Calculations on SnHf$_{2}$SiO$_{8}$ (I$\bar{4}$m2, tetragonal) with DFT (PBEsol) yield a conduction-band effective mass of 0.53 m₀.

With DFT (PBE), we obtain for SnCSi$_{6}$ (R3m, rhombohedral) an a-axis lattice constant of 7.521 Å, a c-axis lattice parameter of 9.340 Å, a D$_{calc}$ of 3.258 g/cm3, a mean NN distance of 2.178 Å, a shortest bond length from C to its first coordination sphere of 2.023 Å and a longest C–X distance (X = first-shell neighbor) of 2.023 Å.

With PBE+D3(BJ), we obtain for InBNAs (P$\bar{6}$m2, hexagonal) (remark: doubtful) an orientationally averaged effective hole mass (harmonic average) of 0.226 m₀.

Calculations on cubic ZnS with PBE+D3(BJ) yield an energy per atom referenced to the R3m structure of -1.65 meV/atom.

With DFT (PBEsol), we obtain for NbZrHfN$_{3}$ (P3m1, trigonal) a formation energy per atom of -1.73 eV atom⁻¹.

With DFT (LDA), we obtain for B2 AuMg a density of states within about 0.2 eV of the Fermi energy of 0.272 states/eV per atom and a Fermi-surface average of v$_{F}$ of 13.07 10⁵ m/s.

With DFT (PBE), we obtain for AuNi$_{7}$ (P4/mmm, tetragonal) (-3% (001) biaxial strain) a density of states within about 0.2 eV of the Fermi energy of 1.751 states/eV per atom, a spin polarisation near the Fermi level of -78.72 %, a maximum local spin moment of 0.652 μ_B, an E(ε) − E(0) of 13.95 meV/atom and a mean in-plane stress σ$_{∥}$ (positive = tensile) of -6.848 GPa.

Calculations on NbTaNa$_{2}$O$_{6}$ (Amm2, orthorhombic) with mBJ (remark: doubtful) yield an orientationally averaged effective hole mass (harmonic average) of 6.830 m₀.

Calculations on CuBr2 (P-3m1) with rev-vdW-DF2 yield a density of states within about 0.2 eV of the Fermi energy of 1.146 states/eV per atom, a Fermi-surface average of v$_{F}$ of 1.775 10⁵ m/s, a spin polarisation near the Fermi level of -70.50 % and a maximum local spin moment of 0.414 μ_B. As measured, CuBr2 (C2/m) has an ordered moment of 0.39 μB (for Cu, at 1.8 K, by neutron diffraction, on a powder).

With SevenNet-l3i5 (machine-learned potential), we obtain for In$_{5}$PAs$_{2}$Sb$_{2}$ (Imm2, orthorhombic) a modulus of rigidity (Hill average) of 19.13 GPa, an aggregate Young's modulus Y (VRH) of 50.02 GPa, a Hill-averaged Poisson ratio of 0.308, an empirically predicted hardness H$_{V}$ of 2.888 GPa, an isotropic aggregate V$_{P}$ of 3.620 km s⁻¹ and a v$_{t}$ (polycrystal) of 1.908 km s⁻¹.

Calculations on TaScP$_{2}$ (P$\bar{3}$m1, trigonal) (+3% (0001) biaxial strain) with DFT (r2SCAN) yield a density of states within about 0.2 eV of the Fermi energy of 0.321 states/eV per atom.

With DFT (PBE), we obtain for Nb$_{4}$Ti$_{4}$C$_{5}$ (Cm, monoclinic) (+1.2% (001) biaxial strain) a calculated band gap of 0.00 eV.

With HSE06+D3(BJ), we obtain for LaBiAl2O6 (I-42m) (at 1.5 GPa) a calculated minimum direct band gap of 3.923 eV.

Calculations on Bi$_{2}$Sb$_{2}$Se$_{3}$Te$_{3}$ (R3m, rhombohedral) (-3% (0001) biaxial strain) with PBE+D4 yield an E(ε) − E(0) of 14.29 meV/atom and a mean in-plane stress σ$_{∥}$ (positive = tensile) of -2.621 GPa.

Calculations on GaInSb$_{2}$ (P3m1, trigonal) with DFT (PBE) yield a cell volume per atom of 33.3 Å³ per atom.

With DFT (PBE), we obtain for Fe2Co3Ni (P3m1) (+3% biaxial strain in the (11-20) plane) a net magnetic moment μ of 1.82 Bohr magnetons per atom.